Calculated properties

ordered Zr0.5Ti1.5B (P-1, #2), ε_biax = +0.75% in the (100) plane / DFT-PBEsol / atomic volume 14 Å³ per atom
Ru6Al5Si (Cmmm) / PET-MAD-S 1.6 (machine-learned potential) / atomic volume 13 Å³ per atom
Cu2MgSiS4 (I-42m, #121) / N12 / atomic volume 18 Å³ per atom; vs measured: Cu2MgSiS4 (Pmn21): volume = 18.83 Å³/atom (293 K, diffraction)
ordered Cd0.75Zn0.25S (R-3m, #166), P = 8 GPa / DFT (r2SCAN) / atomic volume 18 Å³ per atom
In2Ni3AgZr2 (P-4m2, #115) / hybrid DFT (HSE06) / atomic volume 16 Å³ per atom
SnCu2Te3 (Imm2, #44), ε_biax = +0.5% in the (010) plane / DFT-PBEsol / atomic volume 28 Å³ per atom
Bi2O2Se (I4/mmm), +1.5% uniaxial strain along [100] / PET-MAD-S 1.6 (machine-learned potential) / atomic volume 19 Å³ per atom; vs measured: unstrained Bi2O2Se (I4/mmm): volume = 18.49 Å³/atom (diffraction)
Cd5Ag (I4/mcm, #140) / hybrid DFT (HSE06) / atomic volume 23 Å³ per atom
Ni8N (P4_2/mnm, #136) / DFT (r2SCAN) (remark: doubtful) / atomic volume 10 Å³ per atom
PtSnTiSe6 (P312, #149), P = 8 GPa / rev-vdW-DF2 / atomic volume 20 Å³ per atom
Sn2MgSrSe4 (Cmmm, #65) / LAK / atomic volume 28 Å³ per atom
ZrNbSi2Bi2 (P4mm, #99), uniaxial strain ε = +2.4% along [001] / mBEEF / atomic volume 20 Å³ per atom
Cu2Ta (Fmmm, #69) / MACE-MPA-0 (machine-learned potential) / atomic volume 14 Å³ per atom
Al3InN3P (Cm, #8) / PET-OMat-S (machine-learned potential) / atomic volume 15 Å³ per atom
TaLuS4 (P2/m, #10) / BEEF-vdW / atomic volume 24 Å³ per atom
GaAlBi2ScN5 (Cm, #8) / DFT (r2SCAN) / atomic volume 15 Å³ per atom